Ga3AlN4 (Pm), -1.2% uniaxial strain along [010] / HSE06@PBE / computed min. direct gap 3.721 eV; vs expt.: Ga3AlN4 (alloy, P63mc): band gap 3.95 eV (film, 106 nm, 300 K, spectroscopic ellipsometry)
cubic ordered Mg0.75Zn0.25O (Pm-3m) / PBE+D3 / computed min. direct gap 3.198 eV
trigonal ordered Sc0.25Al0.75N (P3m1) / GW (G₀W₀@PBE) / computed min. direct gap 4.463 eV
hexagonal Lu2ZrN2S2 (P-6m2) / DFT (LDA) / computed min. direct gap 1.019 eV
cubic ordered Si0.875Ge0.125 (P-43m), +2.4% (001) biaxial strain, out-of-plane dimension fixed / GW (G₀W₀@PBE) / computed min. direct gap 0.803 eV
tetragonal ordered Mg2Si0.5Ge0.5 (P4/mmm), ε_[100] = -3%, uniaxial / r²SCAN+D3(BJ) (remark: doubtful: the gap is so narrow that the bands may be crossed or inverted) / computed min. direct gap 0.188 eV
trigonal ordered WS1.25Se0.75 (P3m1), -3% (0001) biaxial strain, out-of-plane dimension fixed / PBE0 / computed min. direct gap 2.821 eV
rhombohedral tin cadmium telluride SnCdTe2 (R3m), [1-100], [11-20] shear strain component = +3% / HSE06@PBE (remark: doubtful: the step to a band edge, which was taken from another method's bands, may not hold here) / computed min. direct gap 0.332 eV